First-principles data

PBE predicts that the (110) surface of zinc-blende InP [F-43m] (4.2 Å film) has a VBM depth below vacuum of 5.35 eV. As measured, it has an ionisation energy of 5.69 eV ((110) face, photoelectric threshold).
HSE06@PBE predicts that an Al6P2As3Sb(010) slab [Cm, monoclinic] (6.1 Å film) has a VBM depth below vacuum of 5.71 eV.
HSE06@PBE predicts that a GeSiO4(100) slab [P-42_1m, tetragonal] (6.5 Å film) has a VBM depth below vacuum of 9.85 eV.
PBEsol predicts that a Ga3P2As(100) slab [I-4m2, tetragonal] (7.8 Å film) has a VBM depth below vacuum of 5.17 eV.
PBEsol+D3(BJ) predicts that the (11-20) surface of wurtzite AlSb [P63mc] (6.5 Å film) has a VBM depth below vacuum of 5.18 eV. Experiment gives AlSb (F-43m) an ionisation energy of 5.2 eV.
PBEsol predicts that a GaAl2P2As(010) slab [Imm2, orthorhombic] (5.9 Å film) has a VBM depth below vacuum of 5.42 eV.
r2SCAN predicts that a CdHgS2(100) slab [Pmn2_1, orthorhombic] (4.2 Å film) has a VBM depth below vacuum of 6.14 eV.
LDA gives a CuPt-ordered GaAlAs2(11-20) slab (16.0 Å film) a VBM depth below vacuum of 5.30 eV.
SCAN gives the (10-11) surface of BeF2 [P6222] (13.3 Å film) a VBM depth below vacuum of 9.35 eV.
HSE06 predicts that a Cu2InScO4(11-20) slab [P-3m1, trigonal] (6.5 Å film) has a VBM depth below vacuum of 5.13 eV.
WC gives a 2D slab of Hf2ZrS3Se3 (remark: doubtful) a VBM depth below vacuum of 5.81 eV.
PBEsol gives a Na5Cl3Br2(100) slab [C2/m, monoclinic] (4.5 Å film) a VBM depth below vacuum of 6.53 eV.
PBE0@PBE predicts that the (110) surface of ZnCdTe2 [I-42d] (6.7 Å film) has a VBM depth below vacuum of 6.08 eV.
HSE06@PBE predicts that a BN(110) slab [F-43m, cubic] (3.8 Å film) has a VBM depth below vacuum of 7.18 eV.
PBEsol gives a neutral S vacancy (next to 2 Sn and 1 Zr) in a sheet of ZrSn2S6 (27-atom cell) a VBM depth below vacuum of 5.99 eV.
PBE predicts that an alpha-CdSO4(100) slab (13.1 Å film) has a VBM depth below vacuum of 7.59 eV.